Crystal & Symmetry & System & experiment & Theory & Remark & top zone-centre optical mode [cm-1] \\
\hline
rhombohedral Ga$_{5}$AsSb$_{4}$ & R3m & - & - & PET-OMAD-S (machine-learned potential) & without LO-TO splitting & 243 \\
Zr2HfS2Se4 & P3m1 & on the lattice of Zr2PtS2Se4 & - & r2SCAN+rVV10 & without LO-TO splitting & 329 \\
KBaHgSb & F-43m & - & - & vdW-DF3-opt2 & without LO-TO splitting & 124 \\
rhombohedral PtTe & R$\bar{3}$m & - & PtTe (R-3m): highest zone-centre phonon = 185.1 cm⁻¹ (film, Raman) & r2SCAN+D3(BJ) & without LO-TO splitting & 178 \\
hexagonal BaAuSn & P6$_{3}$/mmc & +1.5% biaxial strain in the (11-20) plane, other dimensions held & - & DFT (PBEsol) & without LO-TO splitting & 147 \\
orthorhombic MoCu$_{3}$ & Pmmm & - & - & PET-OMat-S (machine-learned potential) & without LO-TO splitting & 243 \\
tetragonal FePdP & P4/nmm & - & - & DFT (r2SCAN) & without LO-TO splitting & 416 \\
MgAl$_{2}$O$_{4}$ spinel & - & -2% biaxial strain in the (110) plane & unstrained MgAl2O4 (cubic spinel, Fd-3m): highest zone-centre phonon = 782 cm⁻¹ (single crystal, Raman spectroscopy) & DFT (PBEsol) & without LO-TO splitting & 770 \\
α-cristobalite-like CO$_{2}$ & - & - & CO2 (alpha-CO2 (cubic), Pa-3): highest zone-centre phonon = 2344 cm⁻¹ (film, 65 K, infrared transmission spectroscopy) & DFT (r2SCAN) & without LO-TO splitting & 1265 \\
orthorhombic ZrO$_{2}$ & Pca2$_{1}$ & - & ZrO2 (monoclinic, P21/c): highest zone-centre phonon = 757 cm⁻¹ (highest Raman-active mode, Raman spectroscopy) & DFT (PBEsol) & without LO-TO splitting & 711 \\
tetragonal Ag$_{2}$ZnPbSe$_{4}$ & I$\bar{4}$2m & at 3 GPa & - & PET-OMat-S (machine-learned potential) & without LO-TO splitting & 215 \\
monoclinic Y$_{2}$SnSe$_{4}$ & C2/m & - & - & DFT (LDA) & without LO-TO splitting & 214 \\
SrAgO2 & C2/m & +1.2% uniaxial strain along [001] & - & r2SCAN+D3(BJ) & without LO-TO splitting & 516 \\
AlGa3S4F4 & P3m1 & - & - & HSE06+D3(BJ) & without LO-TO splitting & 828 \\
trigonal CdHgZn$_{2}$Se$_{4}$ & P3m1 & at 4 GPa & - & Stillinger-Weber (force field) & without LO-TO splitting & 340 \\
orthorhombic Ca$_{2}$Y$_{2}$AgAuTe$_{6}$ & Amm2 & +2% biaxial strain in the (001) plane, other dimensions held & - & DFT (PBEsol) & without LO-TO splitting & 172 \\
stannite-type Cu$_{2}$ZnGeSe$_{4}$ & - & -1.2% uniaxial strain along [100] & - & DFT (PBEsol) & without LO-TO splitting & 262 \\
LaPdAgGa2 & I-4m2 & - & - & hybrid DFT (HSE06) & doubtful: it relaxed to a cell whose proportions differ from the given one's by over 8%; without LO-TO splitting & 215 \\
ZnHgTe2 & P3m1 & - & - & DFT (PBEsol) & without LO-TO splitting & 172 \\
trigonal Ta$_{2}$TiSi$_{2}$C$_{5}$ & P3m1 & -1.5% biaxial strain in the (11-20) plane & - & DFT (r2SCAN) & without LO-TO splitting & 800 \\
stannite Cu$_{2}$CdSiTe$_{4}$ & I$\bar{4}$2m & +1.5% biaxial strain in the (001) plane & - & DFT (r2SCAN) & without LO-TO splitting & 344 \\
cubic Sr$_{6}$SnO$_{8}$ & Fm$\bar{3}$m & - & - & MACE-MPA-0 (machine-learned potential) & without LO-TO splitting & 457 \\
tetragonal Cu$_{2}$ZnI$_{4}$ & I$\bar{4}$2m & - & - & DFT (r2SCAN) & without LO-TO splitting & 171 \\
tetragonal Cd$_{3}$Zn$_{2}$Te$_{5}$ & I$\bar{4}$m2 & - & - & DFT (r2SCAN) & without LO-TO splitting & 183 \\
rhombohedral Cd$_{2}$Be$_{2}$S$_{3}$Se & R3m & - & - & DFT (PBEsol) & without LO-TO splitting & 611 \\
trigonal Ge$_{4}$SiC$_{3}$ & P3m1 & - & - & MACE-MPA-0 (machine-learned potential) & without LO-TO splitting & 717 \\
BaSi2 & P6/mmm & -3% biaxial strain in the (11-20) plane & BaSi2 (orthorhombic, Pnma): highest zone-centre phonon = 486 cm⁻¹ (film, Raman microscopy) & SevenNet-0 (machine-learned potential) & without LO-TO splitting & 307 \\
orthorhombic Zn$_{5}$Se$_{3}$Te$_{2}$ & Imm2 & - & - & Stillinger-Weber (force field) & without LO-TO splitting & 321 \\
Hf2IrCu & Fm-3m & on the lattice of Hf2FeCu & - & DFT (r2SCAN) & without LO-TO splitting & 160 \\
FePt2Ni & P4/mmm & -2.25% uniaxial strain along [001], other dimensions held & - & hybrid DFT (HSE06) & doubtful: the result may have an error that comes from the set-up or the analysis; without LO-TO splitting & 249 \\
hexagonal BaLiSi & P6$_{3}$/mmc & - & - & BLYP & without LO-TO splitting & 281 \\
B19 VPt & - & +1.6% uniaxial strain along [010] & - & optB88-vdW & without LO-TO splitting & 248 \\